Computed values

Within DFT-r2SCAN, orthorhombic AcB4O6N (Pmn21) is found to have a bulk modulus B of 182 GPa. Within r2SCAN+rVV10, rutile GeO2 (P42/mnm) is found to have a bulk modulus B of 259 GPa. In the lab, GeO2 (P42/mnm) shows a bulk modulus of 265 GPa (rutile type, K' fixed at 4, high-pressure X-ray diffraction). tetragonal AlTaO4 (I41md) was studied in DFT-r2SCAN, where its bulk modulus B equals 238 GPa. delafossite CuRhO2 was studied in DFT-r2SCAN, where its bulk modulus B equals 184 GPa. Within DFT-r2SCAN, trigonal ordered Mg0.5Zn0.5O (P3m1) is found to have a bulk modulus B of 137 GPa. Within DFT-r2SCAN, rhombohedral Mg3TeO6 (R-3) is found to have a bulk modulus B of 137 GPa. tetragonal ZrGa2 (P4/nmm) was studied in DFT-r2SCAN, where its bulk modulus B equals 111 GPa. orthorhombic MgZr2N3 (Immm) was studied in DFT-r2SCAN, where its bulk modulus B equals 225 GPa. Within DFT-r2SCAN, Heusler Cu2ZrAl (Fm-3m) is found to have a bulk modulus B of 141 GPa. Within DFT-r2SCAN, tetragonal ThOSe (P4/nmm) is found to have a bulk modulus B of 125 GPa. hexagonal Tb3CuSnS7 (P63) was studied in DFT-r2SCAN, where its bulk modulus B equals 65 GPa. Within DFT-r2SCAN, trigonal MgZrN2 (P3m1) is found to have a bulk modulus B of 176 GPa. MgTiN2 (R-3m) was studied in DFT-r2SCAN, where its bulk modulus B equals 218 GPa. Within DFT-r2SCAN, trigonal SiB3CP3 (P3m1) is found to have a bulk modulus B of 180 GPa. Within DFT-r2SCAN, orthorhombic ZrGaSn (Cmmm) is found to have a bulk modulus B of 93 GPa. AlTaN2 (P63/mmc) was studied in DFT-r2SCAN, where its bulk modulus B equals 321 GPa. Within DFT-r2SCAN, TlI (Fm-3m) is found to have a bulk modulus B of 16 GPa. When TlI (Cmcm) is measured, the bulk modulus is 17.1 GPa. Within DFT-r2SCAN, tetragonal HfV2Ga4 (I4/mmm) is found to have a bulk modulus B of 149 GPa. Within r2SCAN+rVV10, K3BP2 (Immm) is found to have a bulk modulus B of 21 GPa. Within r2SCAN+rVV10, tetragonal AlAsO4 (I41md) is found to have a bulk modulus B of 239 GPa. In experiments on AlAsO4 (trigonal, P3121), the bulk modulus is 36 GPa. YAlO3 (Imma) was studied in DFT-r2SCAN, where its bulk modulus B equals 207 GPa. Measurements on YAlO3 (Pnma) find a bulk modulus of 192 GPa (isothermal equation of state from diffraction to 8.8 GPa). Cs2SbF5 (Cmcm) was studied in DFT-r2SCAN, where its bulk modulus B equals 22 GPa. Within DFT-r2SCAN, B4AsP3 (I-42m) is found to have a bulk modulus B of 162 GPa. rhombohedral Ti2Fe3OsSi2 (R3m) was studied in DFT-r2SCAN, where its bulk modulus B equals 259 GPa. Within DFT-r2SCAN, tetragonal DyCoSi3 (I4mm) is found to have a bulk modulus B of 134 GPa. Within r2SCAN+rVV10, half-Heusler YAuSn (F-43m) is found to have a bulk modulus B of 93 GPa.